compound & symmetry & system & experiment & method & remark & top zone-centre optical mode [cm^-1] \\
\hline
tetragonal Sn$_3$Ge$_2$C & I$\bar{4}$m2, no. 119 & +2% uniaxial strain along [001] & - & PET-OMAD-S (machine-learned potential) & without LO-TO splitting & 458 \\
VRuP & F-43m & - & - & GGA-PBEsol & without LO-TO splitting & 318 \\
trigonal RhCdTlCl$_6$ & P312, no. 149 & - & - & optB88-vdW & without LO-TO splitting & 306 \\
β-V$_2$O$_5$ & P2$_1$/m, no. 11 & +1.2% biaxial strain in the (001) plane & unstrained V2O5 (P21/m): highest zone-centre phonon = 1017 cm⁻¹ (powder, Raman spectroscopy) & HSE06+D3(BJ) & without LO-TO splitting & 1157 \\
orthorhombic AlInPSb & Pmm2, no. 25 & at 2 GPa & - & GGA-PBEsol & without LO-TO splitting & 389 \\
cubic Ti$_2$CuRu & Fm$\bar{3}$m, no. 225 & - & - & GGA-PBEsol & without LO-TO splitting & 257 \\
rhombohedral Sn$_2$CdPb$_2$S$_5$ & R$\bar{3}$m, no. 166 & -1.5% biaxial strain in the (0001) plane & - & PET-MAD-S 1.6 (machine-learned potential) & without LO-TO splitting & 259 \\
rhombohedral Pb$_2$RuCaO$_6$ & R$\bar{3}$, no. 148 & - & - & SevenNet-l3i5 (machine-learned potential) & without LO-TO splitting & 623 \\
orthorhombic IrNbHf$_2$O$_8$ & Cmm2, no. 35 & - & - & PET-MAD-S 1.6 (machine-learned potential) & without LO-TO splitting & 764 \\
PtCu3 & Pm-3m & +3% uniaxial strain along [110], other dimensions held & - & PET-OMAD-S (machine-learned potential) & without LO-TO splitting & 222 \\
tetragonal NaRbS & P4/nmm, no. 129 & +0.5% uniaxial strain along [001] & - & GGA-PBEsol & without LO-TO splitting & 221 \\
tetragonal TaTiSb & I4/mmm, no. 139 & +1.8% shear strain between [001] and [110] & - & HSE & without LO-TO splitting & 253 \\